Task: estimate the GFN1-xTB (tight binding) result for ordered Ge0.1Si0.9 (space group #82) (biaxial ε_∥ = -1.6%, (001) plane).
Answer: mean atomic volume 21.9 Å3/atom

Q: What does RPBE give for TaNbRh6 (space group P4/mmm)?
A: The density of states within about 0.2 eV of the Fermi energy is 0.553 states/eV per atom.

Task: estimate the GGA-PBEsol result for LiAg2Al (space group #221) (remark: doubtful).
Answer: density of states within about 0.4 eV of the Fermi energy 0.298 states/eV per atom

Task: estimate the DFT-LDA result for Sc3InAlN5 (space group R3m) (+1.2% biaxial strain in the (0001) plane).
Answer: ΔE vs. the undeformed cell 4.650 meV per atom and mean in-plane stress (negative in compression) 6.027 GPa

Task: estimate the MACE-MPA-0 (machine-learned potential) result for cubic Li3Bi (space group Fm-3m).
Answer: mean atomic volume 19.0 Å3/atom

Task: estimate the GGA-PBEsol result for AlCu (space group #187).
Answer: mean atomic volume 13.3 Å3/atom
In experiments on AlCu (C2/m), the volume is 14.03 Å³/atom (diffraction).

Q: What does GGA-PBEsol give for Au7Cu (space group #12) (biaxial ε_∥ = +1%, (100) plane) (remark: doubtful: the k-mesh, or the interpolation on it, may be too coarse)?
A: The density of states within about 0.2 eV of the Fermi energy is 0.264 states/eV per atom.

Task: estimate the DFT-LDA result for Ni2GeSi (space group P21/m) (+1% biaxial strain in the (001) plane).
Answer: mean atomic volume 12.2 Å3/atom